{"compound": "Pt2Pd3Zn2 (100)", "space_group": "C2/m, #12", "system": "film 13.1 angstroms in thickness", "method": "mBEEF", "remark": "doubtful: it includes the strain energy of another functional's geometry", "surface energy [J/m²]": 1.61}
{"compound": "Ga12Al9Ge2P19", "space_group": "P3, #143", "system": "dopants far apart", "method": "r2SCAN+rVV10", "calculated widest gap near the Fermi level [eV]": 1.604, "calculated gap between filled and empty levels [eV]": 0.000}
{"compound": "CsHg2TlTeSe3", "space_group": "P1, #1", "method": "PBEsol", "volume [Å³ per atom]": 35.1}
{"compound": "MgZn2S2Te", "space_group": "P3m1, #156", "system": "neutral magnesium on the zinc site (MgZn) (next to 1 S and 3 Te), calculated in a cell of 54 atoms", "method": "HSE06", "calculated widest gap near the Fermi level [eV]": 1.535, "calculated gap between filled and empty levels [eV]": 1.535}
{"compound": "Cs2PdI2Cl4 (100)", "space_group": "I4/mmm, #139", "system": "film 16.1 angstroms in thickness", "method": "HISS", "electron affinity [eV]": 5.12}
{"compound": "chalcopyrite AgAlS2", "space_group": "I-42d, #122", "method": "PBEsol", "volume [Å³ per atom]": 20.7, "measured": "volume 20.80 Å³/atom (diffraction)"}
{"compound": "Mn2FeNi (100)", "space_group": "I-4m2, #119", "system": "film 5.2 angstroms in thickness", "method": "r2SCAN", "net magnetic moment [μB per atom]": 2.97}
{"compound": "CaCoSb2", "space_group": "P4/nmm, #129", "method": "r2SCAN+rVV10", "remark": "doubtful: it includes the strain energy of another functional's geometry", "formation energy [eV per atom]": -0.49}
{"compound": "Ag2Al7 (11-20)", "space_group": "P-31m, #162", "system": "film 10.2 angstroms in thickness", "method": "PBEsol", "work function [eV]": 4.20}
{"compound": "LiGeSe2", "space_group": "P-1, #2", "system": "tellurium atom occupying a selenium lattice site (TeSe) (site 3 of 6), sublattice concentration 1/24", "method": "HSE06", "lattice constant a [Å]": 6.943, "lattice constant b [Å]": 8.786, "lattice constant c [Å]": 10.79, "mean distance from the doped site to its nearest neighbour [Å]": 2.504, "change in volume per atom [%]": 1.212}
{"compound": "PuO", "space_group": "R-3m, #166", "system": "neutral plutonium vacancy defect (VPu), calculated in a cell of 28 atoms", "method": "PBEsol", "net spin moment of the cell [μB]": 4.885, "largest spin moment on one atom [μB]": 4.199}
{"compound": "ScHfAg4", "space_group": "P4/mmm, #123", "method": "HSE06", "density of states within about 0.4 eV of the Fermi level [states/eV per atom]": 0.294}
{"compound": "ScPd7P2", "space_group": "I4/mmm, #139", "system": "neutral phosphorus on the palladium site (PPd) (11-fold site), calculated in a cell of 30 atoms", "method": "PBEsol", "density of states within about 0.4 eV of the Fermi level [states/eV per atom]": 0.421}
{"compound": "YPo", "space_group": "Fm-3m, #225", "system": "neutral yttrium vacancy defect (VY), Y-rich limit, 32-atom supercell", "method": "r2SCAN", "formation energy [eV]": -0.60}
{"compound": "V7Co6 (10-11)", "space_group": "R-3m, #166", "system": "film 8.0 angstroms in thickness", "method": "PBEsol", "density of states within about 0.2 eV of the Fermi level [states/eV per atom]": 1.509}
{"compound": "ordered TaWS1.5Se2.5", "space_group": "P3m1, #156", "system": "neutral sulfur vacancy defect (VS) (site 2 of 3), 36-atom supercell, referenced to the pure elements", "method": "r2SCAN", "remark": "doubtful: it includes the strain energy of another functional's geometry", "formation energy [eV]": 3.77}